Calculated properties

We ran GGA-PBEsol on CdZn3S3Se (P3m1) (+1.5% biaxial strain in the (0001) plane) and found that its volume per atom is 21.8 Å^3/atom.
When InAlNSb (P3m1) (+2% uniaxial strain along [0001]) is calculated with GGA-PBE, the volume per atom is 22.4 Å^3/atom.
We ran EAM (force field) on nickel monoaluminide (NiAl) (#164) (remark: doubtful: it relaxed to a cell whose proportions differ from the given one's by over 8%) and found that its volume per atom is 13.7 Å^3/atom. In the lab, NiAl (Pm-3m) shows a volume of 11.96 Å³/atom (diffraction).
When beta-Ge3N4 (P63/m) is calculated with revPBE, the volume per atom is 13.2 Å^3/atom.
We ran GGA-PBEsol on SrPbSn₂O₆ (#25) and found that its volume per atom is 13.6 Å^3/atom.
We ran GGA-PBE on Na₂Au₂PbGe (#8) (+1.5% biaxial strain in the (001) plane) and found that its volume per atom is 24.0 Å^3/atom.
When yttrium sesquioxide (Y₂O₃) (#60) is calculated with GGA-PBEsol, the volume per atom is 13.8 Å^3/atom. When Y2O3 (Ia-3) is measured, the volume is 14.89 Å³/atom (diffraction).
When SrZn13 (Fm-3c) (-2% biaxial strain in the (001) plane) is calculated with MACE-MPA-0 (machine-learned potential), the volume per atom is 16.1 Å^3/atom. In experiments on unstrained SrZn13 (Fm-3c), the volume is 16.37 Å³/atom (diffraction).